Simulation summary

PBEsol run on monoclinic LuCoGaO4 (lutetium cobalt gallium oxide) (space group Cm, No. 8), under an applied pressure of 3 GPa finished: mean electron effective mass = 0.42 m_e
PBEsol run on tetragonal AgAlTiO4 (silver aluminum titanium oxide) (space group I-4, No. 82) finished: volume = 14.9 Å³/atom
SCAN run on trigonal VMo2O8 (vanadium molybdenum oxide) (space group P-3m1, No. 164) finished: density of states within about 0.4 eV of the Fermi level = 0.203 states/eV per atom, spin polarisation near the Fermi level = 98.95 %, largest spin moment on one atom = 0.907 μB
evGW0@r2SCAN run on Ba3ZrTi2O9 (space group Amm2), +1% biaxial strain in the (001) plane finished: calculated smallest direct gap = 3.973 eV
r2SCAN run on Hg2CdTe3 (space group I4/mmm) finished: density of states within about 0.2 eV of the Fermi level = 0.482 states/eV per atom
PET-OMAD-S (machine-learned potential) run on Si3C2Ge (space group C222) finished: elastic Debye temperature = 712.4 K
HSE06+D3 run on triclinic C8H8ClNO6 (space group P-1, No. 2), under an applied pressure of 2 GPa finished: calculated band gap = 3.46 eV
vdW-DF-cx run on trigonal PbCdZn2Se4 (lead cadmium zinc selenide) (space group P3m1, No. 156) finished: volume = 28.1 Å³/atom
PET-OMat-S (machine-learned potential) run on hexagonal Ti2Sn intermetallic (space group P6_3/mmc, No. 194), -2.4% (10-10) biaxial strain finished: volume = 17.9 Å³/atom; vs measured: unstrained Ti2Sn (P63/mmc): volume = 17.81 Å³/atom (diffraction)
r2SCAN+D3(BJ) run on rhombohedral Y3InTe6 (yttrium indium telluride) (space group R3m, No. 160) finished: volume = 33.8 Å³/atom
LDA run on orthorhombic PtNiCuAl intermetallic (space group Pmmm, No. 47) finished: calculated band gap = 0.00 eV
r2SCAN run on monoclinic Ni3Pb4 intermetallic (space group C2/m, No. 12) finished: density of states within about 0.2 eV of the Fermi level = 0.540 states/eV per atom